Q: What does DFT (r2SCAN) give for IrPtAl2 (Fm-3m) (superlattice with 1/1 periodicity)?
A: The volume is 14.0 Å³ per atom.

Task: estimate the hybrid DFT (HSE06) result for Zn3Co (I4/mmm).
Answer: computed band gap 0.00 eV

Task: estimate the HISS result for Sc2NiRuGa2 (Pmma) (superlattice with 1/1 periodicity).
Answer: computed band gap 0.00 eV

Task: estimate the r2SCAN+D3(BJ)+SOC result for YSiGe (P6/mmm) (superlattice with 2/2 periodicity).
Answer: volume 20.0 Å³ per atom

Task: estimate the v2-sregTM result for MgAl2Se4 (I-4).
Answer: mean electron effective mass 0.29 electron masses

Task: estimate the hybrid DFT (HSE06) result for Mg5Y (Cmmm).
Answer: density of states within about 0.4 eV of the Fermi level 0.469 states/eV per atom

Q: What does hybrid DFT (HSE06) give for NaPoSeS (P2/c) (superlattice with 2/2 periodicity)?
A: The computed band gap is 0.00 eV.

Task: estimate the rVV10 result for a freestanding sheet of Te2Se (bilayer, parallel stacking, Te over Se) (remark: doubtful).
Answer: electron affinity 5.55 eV

Task: estimate the r2SCAN0 result for cubic BaZrO3.
Answer: computed band gap 5.85 eV
In experiments on it, the optical gap is 4.76 eV (assuming an indirect gap, at an unstated temperature, from a Tauc plot of transmission, on a single crystal).

Q: What does hybrid DFT (HSE06) give for ordered Ta0.5Nb0.5N (Pmm2) (superlattice with 2/2 periodicity)?
A: The density of states within about 0.4 eV of the Fermi level is 0.092 states/eV per atom.

Q: What does r2SCAN+rVV10 give for a sheet of PbAt2 (two layers, parallel, At over Pb)?
A: The binding energy of the two layers is 0.192 J/m².

Q: What does optB88-vdW give for CrIr (Pmma) (remark: doubtful: it includes the strain energy of another functional's geometry)?
A: The formation energy is -0.22 eV per atom.

Q: What does DFT (LDA) give for ordered InSe0.5S0.5 (P4/mmm) (superlattice with 1/1 periodicity)?
A: The density of states within about 0.4 eV of the Fermi level is 0.442 states/eV per atom.

Q: What does hybrid DFT (HSE06) give for Cs2PdBiSb (C2/m) (superlattice with 2/2 periodicity)?
A: The density is 5.638 g/cm³, the mean distance to the nearest neighbour is 3.105 Å, the lattice constant a is 15.26 Å, the lattice constant b is 7.812 Å, the lattice constant c is 13.89 Å and the β of the conventional cell is 89.97 °.

Task: estimate the DFT (r2SCAN) result for AuIn (P63/mmc).
Answer: density 11.59 g/cm³, mean distance to the nearest neighbour 2.828 Å, lattice constant a 4.284 Å, lattice constant c 5.621 Å and mean distance from In to its 6 nearest neighbours 2.845 Å

Q: What does DFT (r2SCAN) give for Gd2B3C2 (Cmmm)?
A: The density of states within about 0.4 eV of the Fermi level is 0.257 states/eV per atom, the spin polarisation near the Fermi level is 0.33 % and the largest spin moment on one atom is 6.987 μB.

Task: estimate the HSE12s result for Ag3Pt (Pm-3m).
Answer: computed band gap 0.00 eV

Task: estimate the DFT (PBEsol) result for AgInSeS (Pm) (superlattice with 1/1 periodicity).
Answer: computed band gap 0.00 eV

Task: estimate the HISS+SOC result for Nb2Ir3Ru3 (P-3m1) (superlattice with 2/2 periodicity).
Answer: density of states within about 0.4 eV of the Fermi level 0.595 states/eV per atom

Q: What does DFT (PBEsol) give for TiWRu6Al4 (Pmma) (superlattice with 2/2 periodicity)?
A: The volume is 13.7 Å³ per atom.

Q: What does DFT (r2SCAN) give for Cr2TiTe2Se2 (P21/m) (superlattice with 2/2 periodicity)?
A: The mean distance from Te to its 4 nearest neighbours is 2.765 Å and the mean distance from Se to its 4 nearest neighbours is 2.625 Å.

Task: estimate the MACE-MPA-0 (machine-learned potential) result for In2Cu5Ir5 (P2/m) (superlattice with 1/1 periodicity).
Answer: formation energy 0.32 eV per atom

Q: What does optB88-vdW give for B19 TiPd (Pmma)?
A: The density of states within about 0.4 eV of the Fermi level is 1.194 states/eV per atom.

Task: estimate the DFT (r2SCAN) result for Mn2FeIr2CoAlGa (P-4m2) (superlattice with 2/2 periodicity) (remark: doubtful: the cell's symmetry or starting geometry may have kept it from a lower structure).
Answer: mean distance to the nearest neighbour 2.569 Å, lattice constant a 4.266 Å and lattice constant c 11.61 Å